Calculated properties

1. orthorhombic Zr7Hf11N24 (#38): HSE06 hybrid DFT V/N 11.9 Å³ per atom
2. Be3As2 (P-1): r2SCAN meta-GGA V/N 14.8 Å³ per atom
3. cubic SnPd2Mg (#225): r2SCAN meta-GGA V/N 16.7 Å³ per atom
4. Ca2Mg2(CN2)N2 (P63/mmc): HSE06 hybrid DFT V/N 13.5 Å³ per atom
5. MoCoB (Pnma): r2SCAN meta-GGA V/N 10.1 Å³ per atom; vs expt.: volume 10.39 Å³/atom (diffraction)
6. tetragonal ScSi (scandium monosilicide) (#141): r2SCAN meta-GGA V/N 18.0 Å³ per atom
7. trigonal Y3C2Cl (#164): HSE06 hybrid DFT V/N 18.8 Å³ per atom
8. cubic Re2WTa (#225): r2SCAN meta-GGA V/N 15.7 Å³ per atom
9. orthorhombic LiK2AsO4 (#61): r2SCAN meta-GGA V/N 16.5 Å³ per atom
10. orthorhombic Ga2Bi7O11 (#39): r2SCAN+rVV10 V/N 16.7 Å³ per atom
11. rhombohedral AlTb3 (#166): r2SCAN meta-GGA V/N 26.9 Å³ per atom
12. Ta2W3Si10 (I4/mmm): r2SCAN meta-GGA V/N 13.8 Å³ per atom